Computed values

Q: What does SevenNet-0 (machine-learned potential) give for CoRuF6 (R-3) (at 3 GPa) (remark: without LO-TO splitting)?
A: The highest-frequency Γ mode without LO–TO splitting is 533 cm⁻¹.

Q: What does MACE-MPA-0 (machine-learned potential) give for cubic Pt4 Ru1 Ta1 (F-43m, no. 216) (remark: without LO-TO splitting)?
A: The highest-frequency Γ mode without LO–TO splitting is 266 cm⁻¹.

Task: estimate the PET-OMat-S (machine-learned potential) result for Ca2AuIn3 (Cm) (remark: without LO-TO splitting).
Answer: highest-frequency Γ mode without LO–TO splitting 179 cm⁻¹

Q: What does HSE give for trigonal Ga2 Ni2 Sn1 (P-3m1, no. 164) (biaxially strained by -4.5% in the (0001) plane) (remark: without LO-TO splitting)?
A: The highest-frequency Γ mode without LO–TO splitting is 258 cm⁻¹.

Task: estimate the HSE result for cubic Al1 Au1 Sc1 Zn1 (F-43m, no. 216) (remark: without LO-TO splitting).
Answer: highest-frequency Γ mode without LO–TO splitting 239 cm⁻¹

Task: estimate the PET-OMat-S (machine-learned potential) result for Cd3ZnSe2Te2 (R3m) (remark: without LO-TO splitting).
Answer: highest-frequency Γ mode without LO–TO splitting 183 cm⁻¹

Q: What does r²SCAN give for SrB2HfO6 (R-3c) (on the lattice of BaB2HfO6) (remark: without LO-TO splitting)?
A: The highest-frequency Γ mode without LO–TO splitting is 1208 cm⁻¹.

Task: estimate the PET-OMAD-S (machine-learned potential) result for tetragonal Ta2 Ti1 W3 (P4/mmm, no. 123) (remark: without LO-TO splitting).
Answer: highest-frequency Γ mode without LO–TO splitting 265 cm⁻¹

Q: What does MACE-MPA-0+D3(BJ) (machine-learned potential) give for monoclinic Bi1 Br1 S1 (P21/m, no. 11) (ε_biax = +1.6% in the (100) plane, all other strains zero) (remark: without LO-TO splitting)?
A: The highest-frequency Γ mode without LO–TO splitting is 274 cm⁻¹.
As measured, Bi1 Br1 S1 (Pnma) has a highest zone-centre phonon of 287 cm⁻¹ (at room temperature, by Raman spectroscopy, on crystals).

Q: What does PET-OMAD-S (machine-learned potential) give for TaNb5As2P4 (Imm2) (-2% biaxial strain in the (001) plane) (remark: without LO-TO splitting)?
A: The highest-frequency Γ mode without LO–TO splitting is 389 cm⁻¹.

Q: What does PET-OMat-S (machine-learned potential) give for tetragonal Ni1 Rh1 Zn4 (I4/mmm, no. 139) (remark: without LO-TO splitting)?
A: The highest-frequency Γ mode without LO–TO splitting is 282 cm⁻¹.

Q: What does PET-OMAD-S (machine-learned potential) give for rhombohedral Br2 Ca1 Cd1 (R-3m, no. 166) (remark: without LO-TO splitting)?
A: The highest-frequency Γ mode without LO–TO splitting is 244 cm⁻¹.